Computed values

Crystal & Space group & System & Functional & Remark & Result & measured \\
\hline
ErTlSeTe & R3m & (11-20) surface, 4.3 Å film & r²SCAN & doubtful: it includes the strain energy of another functional's geometry & specific surface energy 0.4 J/m^2 & - \\
MgZn$_2$O$_3$ & Cm & neutral Mg-on-Zn antisite (site 3 of 4), 36-atom cell, chemical potentials of the pure elements & revPBE & doubtful: it includes the strain energy of another functional's geometry & E$_{form}$ -2.4 eV & - \\
HfZrSiGe & Pmn2$_1$ & - & AM05 & - & near-Fermi-level density of states (DOS, window half-width ≈ 0.2 eV) 0.216 states/eV per atom & - \\
CaHfAg$_2$Sn$_4$ & P4/mmm & neutral vacant Ag site (next to 4 Ca and 8 Sn), 32-atom cell, chemical potentials of the pure elements & PET-OMAD-S (machine-learned potential) & - & E$_{form}$ 0.2 eV & - \\
InGa4As3Sb2 & Cm & (010) surface, 4.2 Å film & DFT-LDA & - & electron affinity 3.9 eV & - \\
W$_2$MoSi$_3$Ge$_3$ & C2 & - & r2SCAN+D3(BJ)-ATM & - & heat of formation -0.1 eV per atom & - \\
cesium germanium iodide & P4/mbm & - & revPBE+D3(BJ) & - & volume per atom 42 A^3/atom & CsGeI3 (R3m): volume = 42.79 Å³/atom (293 K, diffraction) \\
C40 tantalum disilicide & - & (0001)-oriented surface, 4.4-Å-thick slab & GGA-PBEsol & - & near-Fermi-level density of states (DOS, window half-width ≈ 0.2 eV) 0.610 states/eV per atom & - \\
Bi$_4$S$_3$Te$_3$ & C2/m & two-dimensional (2D) nanosheet, 2-layer stack & r2SCAN+D4 & - & calculated electronic band gap 0.8 eV & bulk Bi2Te1.5S1.5 (alloy, R-3m): band gap = 0.2 eV (ARPES at 10-80 K) \\
AsPS$_3$ & P2$_1$/c & two-dimensional (2D) nanosheet, 4-layer stack & HSE06@PBE & - & electron affinity 3.6 eV & - \\
CsRbPtI$_6$ & F$\bar{4}$3m & - & GGA-PBEsol & - & polycrystalline shear modulus in the Voigt-Reuss-Hill approximation 5.97 GPa; VRH-averaged elastic modulus E 15.35 GPa; Γ-point frequency of the computational cell's topmost phonon branch 182.5 cm^-1; ΔE$_{mix}$ vs. Fm$\bar{3}$m Rb$_2$PtI$_6$ and Fm$\bar{3}$m Cs$_2$PtI$_6$ 0.501 meV per atom; ν (Hill average) 0.285; speed of sound (longitudinal, polycrystalline) 1.893 km s⁻¹ & - \\
KRb₂Au₃Sb₂ (potassium rubidium gold antimonide) & R-3m, rhombohedral & - & DFT-LDA & - & orientationally averaged effective hole mass (harmonic average) 0.348 m_0; polycrystalline shear modulus in the Voigt-Reuss-Hill approximation 11.85 GPa; VRH-averaged elastic modulus E 31.72 GPa; stiffness matrix element C11 52.83 GPa; stiffness matrix element C12 20.78 GPa; stiffness matrix element C13 21.50 GPa & - \\
yttrium fluoride & Pnma & (010)-oriented surface, 10.4-Å-thick slab & GGA-PBE & - & electron affinity 2.0 eV & - \\
SnGeO$_4$ & P$\bar{4}$2$_1$m & (100)-oriented surface, 4.7-Å-thick slab & HSE & - & ionization potential (IP) 9.7 eV & - \\
AgInI2 & I4/mcm & - & DFT-LDA & - & calculated electronic band gap 0.4 eV & - \\
A15 trimolybdenum silicide & - & neutral Mo-on-Si antisite, supercell size: 32 atoms, chemical potential limit: Si-rich & DFT-LDA & doubtful: it includes the strain energy of another functional's geometry & E$_{form}$ 2.5 eV & - \\